DFT results

tetragonal SrMgZnSi2 (I-4m2)
functional: SCAN
volume: 20.4 Å³/atom

orthorhombic SrNiAgSi2 (F222)
functional: DFT (PBEsol)
volume: 17.7 Å³/atom

orthorhombic CoAu2CuSn2 (Immm)
functional: PBEsol+DMFT
remark: not the ground state
largest lasting moment of a d shell in the paramagnet: 0.569 μB
largest instantaneous moment of a d shell: 1.480 μB
mass enhancement of the quasiparticles: 1.644

ScGa4N5 (I-4m2)
functional: MS0
computed smallest direct gap: 2.218 eV

tetragonal AgZnPO4 (I-4)
functional: r2SCAN meta-GGA
lowest optical phonon at the zone centre (negative if imaginary): 58.49 cm⁻¹
mean lattice thermal conductivity at 300 K: 1.131 W/(m K)
lattice thermal conductivity across the c axis at 300 K: 1.208 W/(m K)
lattice thermal conductivity along the c axis at 300 K: 0.977 W/(m K)
mean lattice thermal conductivity at 300 K with a single isotope of each element: 1.132 W/(m K)

trigonal CaCd2Sb2 (P-3m1), at 2 GPa
functional: r2SCAN meta-GGA
volume: 27.8 Å³/atom
experiment: CaCd2Sb2 (P-3m1) at ambient pressure: volume = 28.44 Å³/atom (diffraction)

trigonal Hf2ZrSnSe8 (P3m1)
functional: HSE06+D3(BJ)
energy of formation: -1.26 eV/atom

triclinic InGaAlBAs3N (P1)
functional: DFT (PBEsol)
energy of formation: -0.16 eV/atom

rhombohedral Zr2ZnAl3 (R-3m)
functional: r2SCAN meta-GGA
density of states within about 0.2 eV of the Fermi level: 0.453 states/eV per atom
Drude plasma energy (mean over directions): 2.737 eV
Drude plasma energy (in the basal plane): 2.791 eV
Drude plasma energy (along c): 2.627 eV
resistivity times mean free path, ρλ (mean over directions): 24.12 10⁻¹⁶ Ω m²
resistivity times mean free path, ρλ (in the basal plane): 23.31 10⁻¹⁶ Ω m²

Y2RuPtZn (Imm2)
functional: r2SCAN+rVV10
energy of formation: -0.77 eV/atom

cubic Rb2NaCaF6 (Fm-3m), at 3 GPa
functional: DFT (PBEsol)
volume: 16.2 Å³/atom

n = 2 Ruddlesden–Popper Sr3Ti2O7, +1.6% (001) biaxial strain
functional: DFT (PBEsol)
computed band gap: 1.83 eV
experiment: unstrained Sr3Ti2O7 (layered perovskite, I4/mmm): band gap = 3.2 eV

CdHg3ZnS5 (R3m)
functional: HSE06 hybrid DFT
computed band gap: 0.92 eV

rhombohedral Sc4Al3N7 (R-3m)
functional: PET-OMat-S (machine-learned potential)
energy of formation: -1.59 eV/atom

tetragonal AgCuCdPbSe4 (I-4)
functional: DFT (PBEsol)
elastic constant C33: 62.76 GPa
elastic constant C44: 20.82 GPa
Poisson's ratio (Hill average): 0.380
longitudinal speed of sound in a polycrystal: 3.409 km/s
transverse speed of sound in a polycrystal: 1.500 km/s
elastic Debye temperature: 169.5 K

double perovskite MgLa2GeO6
functional: HSE06 hybrid DFT
computed smallest direct gap: 6.269 eV

Ag3Al2GaSe6 (C2)
functional: DFT-LDA
energy of formation: -0.48 eV/atom

trigonal AgAlSe2 (P3m1), uniaxially strained by +1% along [1-100]
functional: HSE06 hybrid DFT
mean transverse strain: -0.267 %

tetragonal TiPdAu (I4mm), -1.5% (110) biaxial strain
functional: MS0
volume: 15.3 Å³/atom

orthorhombic K2Li4BiSb (Pmm2), uniaxially strained by -0.75% along [001]
functional: HSE06 hybrid DFT
volume: 28.2 Å³/atom

orthorhombic Mg2PbSnS4 (Pmm2)
functional: SCAN+rVV10
remark: doubtful: it includes the strain energy of another functional's geometry
energy of formation: -1.06 eV/atom

tetragonal Cu3In (I4/mmm)
functional: HSE06 hybrid DFT
energy of formation: -0.04 eV/atom

tetragonal Cd5Ag (P4/mmm)
functional: HSE12s
computed band gap: 0.00 eV

BaScCu2Ge2 (P-3m1)
functional: DFT (PBEsol)
energy of formation: -0.59 eV/atom